Computed values

With r2SCANh, we obtain for lead tetraborate (PbB₄O₇) (Pmn2₁, no. 31) a computed band-gap energy of 5.57 eV. Calculations on tetragonal thallium monoselenide (I4/mcm, no. 140) with r2SCANh yield a computed band-gap energy of 0.86 eV. When it is measured, the band gap is 0.74 eV. With G₀W₀@r2SCAN, we obtain for Ba5In4Te4S7 (Imm2) (on the r2SCAN+rVV10 structure) a computed band-gap energy of 2.60 eV. Experimentally, it has a band gap of 2.13 eV (optical absorption edge). With r2SCAN+D3, we obtain for columbite calcium metaniobate a computed band-gap energy of 4.20 eV. With B3LYP, we obtain for TlSe-type thallium monosulfide (geometry from r2SCAN plus rVV10 nonlocal correlation) a computed band-gap energy of 1.48 eV. Experiment gives it a band gap of 0.94 eV (thermal gap from electrical transport). Calculations on sodium iodide (NaI) (Fm3̄m, no. 225) with r2SCAN+D4 yield a computed band-gap energy of 4.49 eV. In experiments on it, the band gap is 5.8 eV. Calculations on rock-salt strontium telluride (geometry from r2SCAN plus rVV10 nonlocal correlation) with an optimally tuned hybrid with spin-orbit coupling yield a computed band-gap energy of 2.84 eV. As measured, it has a smallest direct gap of 3.6 eV (optical spectroscopy). With revPBE, we obtain for cubic rubidium hexaiodotellurate a computed band-gap energy of 1.63 eV. Experiment gives Rb2TeI6 (P4/mnc) an optical gap of 1.43 eV (optical). Calculations on beta-Bi₂Mo₂O₉ with r2SCANh yield a computed band-gap energy of 3.76 eV. When it is measured, the band gap is 3.1 eV. With r2SCAN0, we obtain for Rb₂Cu₂TiS₄ (P4₂/mcm, no. 132) (at the r2SCAN geometry) a computed band-gap energy of 3.49 eV. When it is measured, the band gap is 2.19 eV (optical absorption). With revPBE+D3, we obtain for PtSe2 (P-3m1) a computed band-gap energy of 0.00 eV. As measured, PtSe2 (1T, P-3m1) has a band gap of 0.62 eV (film, bilayer, scanning tunneling spectroscopy). With B3LYP, we obtain for NdN (Fm-3m) (remark: 4f levels left out) a computed band-gap energy of 1.09 eV. With HISS, we obtain for Ag5SbS4 (Cmc21) (on the r2SCAN structure) a computed band-gap energy of 2.03 eV. Measurements on it find a band gap of 1.62 eV (stephanite, powder, diffuse reflectance spectroscopy). Calculations on K2Mo2O7 (P-1) with r2SCAN0 yield a computed band-gap energy of 6.09 eV. With PBE+D3, we obtain for chalcopyrite silver aluminum selenide a computed band-gap energy of 1.23 eV. Measurements on it find a band gap of 2.55 eV. With HSEsol, we obtain for Ca₃Al₂Si₃O₁₂ garnet a computed band-gap energy of 7.12 eV. Calculations on honeycomb sodium iridate with r2SCAN0 yield a computed band-gap energy of 2.11 eV. Experiment gives Na2IrO3 (C2/m) a band gap of 0.34 eV (monoclinic layered honeycomb, single crystal, 130 K, angle-integrated photoemission with in-situ potassium deposition). Calculations on Na₃Sn₂ClF₆ (R3̄c, no. 167) (at the r2SCAN geometry) with B3LYP yield a computed band-gap energy of 4.69 eV. Experimentally, Na3Sn2ClF6 (R-3c) has a band gap of 3.88 eV (UV-vis-NIR diffuse reflectance). With PBEsol with ACBN0's U's, we obtain for alabandite (manganese sulfide) (at the r2SCAN geometry) a computed band-gap energy of 2.90 eV. Calculations on diamond-cubic germanium with HSEsol yield a computed band-gap energy of 0.78 eV. Calculations on B1 potassium fluoride with r2SCAN0 yield a computed band-gap energy of 9.49 eV. In the lab, it shows a band gap of 11.0 eV. Calculations on rock-salt zirconium carbide with HSE06 yield a computed band-gap energy of 0.00 eV. With mBJ, we obtain for CsTmZnTe₃ (Cmcm, no. 63) (geometry from r2SCAN plus rVV10 nonlocal correlation) (remark: 4f levels left out) a computed band-gap energy of 2.11 eV. With r2SCANh, we obtain for Li₂In₂SiS₆ (Cc, no. 9) a computed band-gap energy of 3.31 eV. When it is measured, the band gap is 3.61 eV (powder). Calculations on Cs₂Ag₂TiS₄ (P4₂/mcm, no. 132) with HSEsol yield a computed band-gap energy of 2.30 eV. Experimentally, it has a band gap of 2.44 eV (optical absorption). Calculations on manganese bismuth telluride (Bi₂MnTe₄) (R3̄m, no. 166) with HSEsol yield a computed band-gap energy of 1.05 eV. In experiments on it, the band gap is 0.17 eV (single crystal, 30 K, infrared interband onset). Calculations on InAlP₂ (I4̄2d, no. 122) (at the r2SCAN geometry) with HSE06 with spin-orbit coupling yield a computed band-gap energy of 2.33 eV. In experiments on In0.5Al0.5P (zincblende random alloy, F-43m), the smallest direct gap is 2.6 eV (film, low-temperature optical absorption). Calculations on orthorhombic SiSe2 (Ibam) (on the r2SCAN+rVV10 structure) with G₀W₀@PBE yield a computed band-gap energy of 3.30 eV. Experiment gives SiSe2 (phase not stated) a band gap of 2.4 eV. With rev-vdW-DF2, we obtain for tetragonal zircon bismuth vanadate (I4₁/amd, no. 141) a computed band-gap energy of 2.61 eV. Calculations on γ-tungsten trioxide (at the r2SCAN geometry) with r2SCAN with its own U and V yield a computed band-gap energy of 2.70 eV. Experimentally, WO3 (P21/c) has a band gap of 2.7 eV (n-type). Calculations on La4Cu6MnS10 (P-1) (on the r2SCAN structure) with CAM-B3LYP yield a computed band-gap energy of 5.29 eV. Calculations on CsPbI2Br (Pnma) with LAK yield a computed band-gap energy of 2.49 eV.